Calculated properties

## NiGaAl2 (space group No. 62)
r2SCAN meta-GGA results
mean atomic volume: 14.4 Å³ per atom

## HfZrN2 (space group No. 194)
r²SCAN with the coupling to phonons results
r2SCAN Sommerfeld coefficient: 0.63 mJ/(mol K²)

## C8F (space group No. 187)
r2SCAN meta-GGA results
heat of formation: -0.06 eV/atom

## K2Hg3NiO6 (space group R-3), temperature: 600, bands: hse06, carriers: electrons, doping: 19
AMSET without the carriers' screening of phonons (r²SCAN's bands fitted to HSE06's, with spin-orbit coupling) results
electron mobility at 600 K (AMSET): 0.0 cm² V⁻¹ s⁻¹
AMSET-calculated n-type mobility at 600 K along the axis with the second-highest mobility: 0.0 cm² V⁻¹ s⁻¹
relative contribution of polar optical phonons to electron scattering in the pure crystal at 600 K: 84 %
inverse electron lifetime due to polar phonons in the impurity-free crystal at 600 K: 533.2 per ps
AMSET carrier mobility at an n-type doping level of 10¹⁹ cm⁻³ and T = 600 K: 0.0 cm² V⁻¹ s⁻¹
electron conductivity σn at 600 K (10¹⁹ electrons/cm³, AMSET): 1 S/cm

## (10-10) Tl4(TeO3)3 surface (space group No. 144)
r2SCAN meta-GGA results
remark: perhaps lowered by a distortion
specific surface energy: 0.25 J/m^2

## YSb3Te7Se2 (space group No. 20)
r2SCAN meta-GGA results
mass density: 5.55 g/cm3
ΔE vs. competing phases: 92 meV/atom
atomisation energy per atom: 2.93 eV/atom

## Be2AlPN4 (space group No. 31)
HSE06 hybrid DFT results
a-axis lattice thermal conductivity at 300 K (BTE, HSE06): 116.50 W/(m K)
lattice thermal conductivity along the b axis at 300 K from the Boltzmann transport equation with HSE06: 86.27 W/(m K)
c-axis lattice thermal conductivity at 300 K from the Boltzmann transport equation with HSE06: 107.90 W/(m K)
Λ at κ_cum/κL = 0.5 (HSE06 phonon BTE, 300 K): 192.2 nm
average isotopically pure lattice thermal conductivity at 300 K (BTE, HSE06): 103.77 W/(m K)
fraction of the scattering of heat-carrying phonons arising from four-phonon (4ph) processes in an HSE06 Boltzmann transport calculation at 300 K: 1.5 %

## Ge2Te3 (space group No. 166)
rev-vdW-DF2 results
magnetization M: 0.00 Bohr magnetons per atom

## La5Bi2Th3SbO8Te (space group No. 99), temperature: 300
Boltzmann equation in PET-MAD, on a structure that the potential relaxed and DFT didn't results
average lattice thermal conductivity at 300 K from the Boltzmann transport equation with a machine-learned potential: 6.93 W/(m K)
κph at 300 K along the most thermally conductive direction, from the BTE using a machine learning potential (MLP): 9.51 W/(m K)
min. principal κL (300 K, BTE, MLIP): 1.78 W/(m K)
max/min LTC anisotropy at 300 K (MLIP-BTE): 5.33
mean lattice contribution to the thermal conductivity at 300 K with all elements monoisotopic (Boltzmann equation, machine-learnt potential): 7.01 W/(m K)
average phonon linewidth as a percentage of frequency at 300 K from a BTE calculation with a machine learning potential (MLP): 1.15 %

## Hf2TlC (space group No. 194), spin-orbit: if heavy
Ziman's formula (on r²SCAN's electron-phonon coupling, with PBEsol's spin-orbit correction) results
relative increase in electron-phonon resistivity with temperature at 300 K in r²SCAN (spin-orbit correction included, if any): 0.384 % per K

## Ti3Nb2C3N2 (space group No. 164)
r2SCAN meta-GGA results
spread of the SC gap Δ(k) over the FS (r2SCAN, incl. any SOC correction): 36 %
London magnetic penetration depth of the defect-free crystal (r2SCAN plus any SOC correction): 71 nm
clean-limit coherence length (r2SCAN, with any SOC correction): 25 nm
r2SCAN λ⟨ω²⟩ with spin-orbit correction where applied: 1264 meV²
logarithmic average phonon frequency ω_log in r2SCAN, including any spin-orbit correction: 31.0 meV

## BeIn2S4 (space group No. 227)
HSE06 with spin-orbit coupling where it matters, at 300 K results
HSE06 density-of-states hole mass mdh: 10.33 m₀

## PbSn3Se4 (space group No. 11)
r²SCAN's bands fitted to HSE06's (with spin-orbit coupling) results
energy gap Eg of the band structure used, at the HSE06+SOC level: 0.97 eV

## Sr3TiNb4O15 (space group Pc)
r²SCAN+rVV10 results
heat of formation: -3.21 eV/atom

## GaAlO3 (space group No. 148)
HSE06 hybrid DFT results
calculated minimum vertical gap between the valence and conduction bands: 6.17 eV
calculated band gap with SOC: 6.04 eV
experiment: GaAlO3 (alloy, R-3c): band gap = 6.45 eV (film, XPS energy-loss onset)

## CaBi6S4 (space group No. 164)
r2SCAN meta-GGA results
mass density: 7.08 g/cm3
ΔE vs. competing phases: 49 meV/atom
atomisation energy per atom: 3.10 eV/atom
total density of states (TDOS) at EF: 0.09 per eV per atom

## (0001) Y4BiPdSe3 surface (space group No. 160)
r²SCAN+rVV10 results
specific surface energy: 0.80 J/m^2

## wurtzite BeTe, temperature: 300
r2SCAN meta-GGA results
phonon thermal conductivity along the c axis at 300 K from r2SCAN Boltzmann transport calculations: 58.14 W/(m K)

## BaTaO3 (space group No. 221)
G₀W₀@r²SCAN results
Fermi-level band narrowing in r2SCAN-based single-shot GW: 8 %
occupied band width W_occ (G0W0 starting from r²SCAN): 1.12 eV
G0W0 quasiparticle weight at the Fermi level (r2SCAN starting point): 0.65

## RbBa2HfO4F (space group No. 140)
G0W0 with spin-orbit coupling results
calculated bandgap energy: 6.30 eV

## Zr3TiTa16N24 (space group P312)
r2SCAN meta-GGA results
bulk modulus B: 294 GPa

## Ga7Te10 (space group R32), temperature: 300
r²SCAN+rVV10 results
phonon thermal conductivity along the c axis at 300 K from r2SCAN Boltzmann transport calculations: 1.57 W/(m K)

## Cu2MnTi2O8 (space group No. 5)
r²SCAN+U, with HSE06's ε∞ results
total (electronic + ionic) dielectric constant: 22.0

## SrY2Te4 (space group No. 10)
strained cells' stresses (r²SCAN+rVV10) results
longitudinal elastic stiffness given to AMSET: 64 GPa

## Rb4Ag3O2 (space group P321), wavelength: 633, thickness: 10
r²SCAN+rVV10 results
lowest plasma energy Ep over electric-field directions: 0.19 eV
ωp,mid/ωp,max (principal values): 0.98
transparency bandwidth above the lowest plasmon energy: 0.49 eV
reflectance at 633 nm: 59 %
negative of the ratio of the real to the imaginary part of the permittivity at 633 nm: 1.42
lightness index L*: 77

## Na2Ta3S6 (space group No. 189)
r2SCAN meta-GGA results
heat of formation: -1.38 eV/atom

## TiTaSbO6 (space group No. 5)
r2SCAN meta-GGA results
calculated bandgap energy: 2.74 eV

## OsOBr2 (space group No. 71)
r²SCAN+rVV10 results
heat of formation: -0.60 eV/atom

## BaY4Ga2Te4 (space group No. 194)
r2SCAN meta-GGA results
redness minus yellowness (a* − b*): -2.0

## HfOSe (space group No. 198)
HSE06, on the structure from r²SCAN+rVV10, of the electrons alone, at long wavelengths results
Δn (HSE06): 0.000
HSE06 refractive index: 2.683

## (110) CoAl2 surface (space group No. 225), no spin
r2SCAN meta-GGA results
electron work function: 4.49 eV

## MgMoO4 (space group No. 216)
r2SCAN meta-GGA results
remark: without LO-TO splitting
highest phonon wavenumber at q = 0 (without LO–TO splitting): 1013 1/cm